Measurements on unstrained KNbO3 (P4mm) find a volume of 12.98 Å³/atom (diffraction). Calculations on rhombohedral perovskite potassium niobium oxide (-0.75% uniaxial strain along [1-100]) with TM yield a mean atomic volume of 13 Å3/atom.

With PBEsol, we obtain for Li2HfZnIn2 (I4mm) an electronic density of states near the Fermi level (within about 0.4 eV) of 0.360 states/eV per atom, a Hill-averaged shear modulus GH of 38.55 GPa, an E_Hill of 94.16 GPa, a maximum zone-centre phonon frequency ω_max of the modelled cell of 383.9 cm^-1, a mixing energy relative to Li₂HfZn₃ and Li₂HfIn₃ in the P4/mmm structure of -4.507 meV/atom and an isotropic Poisson ratio (VRH) of 0.221.

With HSE06, we obtain for Ga₂In₅P₇ (Imm2) a mass per unit volume of 4.579 g/cm^3, an average distance from each atom to its closest neighbor of 2.465 Å, a length of lattice vector a of 4.081 Å, a unit cell dimension b of 28.69 Å, a c-axis length of 5.763 Å and an average nearest-neighbor distance around In (CN = 4) of 2.540 Å.

Calculations on RbZnLuBr₆ (P312) with RS-DDH yield a calculated band gap of 6.0 eV.